First-principles data

## PdCo2Ni (P4/mmm)
DFT-PBEsol results
V/N: 12 Å³/atom

## Cd5S3Se2 (R3m), under 8 GPa pressure
vdW-DF2 results
V/N: 26 Å³/atom

## indium aluminum oxide In3AlO6 (Cm)
MACE-MPA-0 (machine-learned potential) results
V/N: 13 Å³/atom

## YScInN3 (Imm2)
DFT-PBEsol results
V/N: 13 Å³/atom

## hafnium vanadium selenide HfVSe4 (Cmmm), uniaxial strain ∥ [100]: +2%
PET-OMat-S (machine-learned potential) results
V/N: 24 Å³/atom

## aluminum gallium nitride AlGa3N4 (P3m1)
PET-OMat-S+D3(BJ) (machine-learned potential) results
V/N: 11 Å³/atom

## HfVNb2N4 (P2/m), -0.8% biaxial strain in the (100) plane
DFT-PBE results
V/N: 10 Å³/atom

## InAl3N2P2 (Pm)
PET-OMat-S (machine-learned potential) results
V/N: 16 Å³/atom

## BaSrHf2O6 (P4/mmm), +3% biaxial strain in the (001) plane
r2SCAN+rVV10 results
V/N: 15 Å³/atom

## cadmium manganese vanadium oxide CdMnVO4 (Cmcm)
PBE+U results
V/N: 14 Å³/atom

## TiCrNbN3 (Imm2), at 16 GPa
PET-OMat-S (machine-learned potential) results
V/N: 9 Å³/atom

## Cs2PbSnBr5Cl (Amm2)
PBE+D3 results
V/N: 39 Å³/atom

## Ti2IrCo2Al intermetallic (Amm2)
vdW-DF-cx results
V/N: 13 Å³/atom

## indium gallium aluminum oxide InGa2AlO6 (R3), ε_biax = -0.5% in the (0001) plane
MACE-MPA-0+D3(BJ) (machine-learned potential) results
V/N: 10 Å³/atom

## lead calcium iodide Pb2CaI6 (P3m1)
PBE+D3(BJ) results
V/N: 41 Å³/atom

## Cd2Hg6S7Se (Cm)
DFT-PBEsol results
V/N: 26 Å³/atom

## rubidium cobalt niobium oxide Rb2Co2Nb4O13 (C2/m)
PBE+U results
V/N: 15 Å³/atom

## MgGeO3 (I4/mcm), under 10 GPa pressure
DFT-PBE results
V/N: 9 Å³/atom
experiment: MgGeO3 (C2/c) at ambient pressure: volume 10.88 Å³/atom (293 K, diffraction)

## TiGeO4 (Cmmm), +1% biaxial strain in the (010) plane
DFT-PBE results
V/N: 11 Å³/atom

## ZrN (P63/mmc), +3% biaxial strain in the (0001) plane
DFT (r2SCAN) results
V/N: 13 Å³/atom
experiment: unstrained ZrN (Fm-3m): volume 11.99 Å³/atom (diffraction)

## CaHfS3 (P3m1)
DFT-PBE results
V/N: 22 Å³/atom

## hafnium tantalum carbide HfTaC2 (R-3m)
revPBE results
V/N: 12 Å³/atom

## FeRhGe (P-62m)
PET-OMat-S (machine-learned potential) results
V/N: 14 Å³/atom

## cesium hydride CsH (Pm-3m)
DFT-PBEsol results
V/N: 26 Å³/atom
experiment: CsH (Fm-3m): volume 32.40 Å³/atom (diffraction)

## indium aluminum phosphide In3AlP4 (Pmmm)
DFT-PBEsol results
V/N: 20 Å³/atom

## TaMo7 intermetallic (C2/m)
PET-OMAD-S (machine-learned potential) results
V/N: 16 Å³/atom

## Be (P63/mmc), +1.6% biaxial strain in the (0001) plane
DFT-PBEsol results
V/N: 8 Å³/atom
experiment: unstrained Be (P63/mmc): volume 8.11 Å³/atom (diffraction)

## AgLi3H8N4 (I-4), ε_biax = +1.5% in the (001) plane
MACE-MPA-0+D3(BJ) (machine-learned potential) results
V/N: 9 Å³/atom

## zirconium molybdenum telluride ZrMoTe8 (P422)
DFT-PBE results
V/N: 31 Å³/atom

## strontium hafnium titanium oxide Sr3HfTiO7 (I4mm), ε_biax = -2% in the (110) plane
PET-OMAD-S (machine-learned potential) results
V/N: 13 Å³/atom

## CeAgCuGe2 (I-4m2), +0.5% biaxial strain in the (001) plane
PET-OMat-S (machine-learned potential) results
V/N: 19 Å³/atom

## tetragonal WSi2 (I4/mmm)
DFT-PBEsol results
V/N: 13 Å³/atom
experiment: volume 13.48 Å³/atom (diffraction)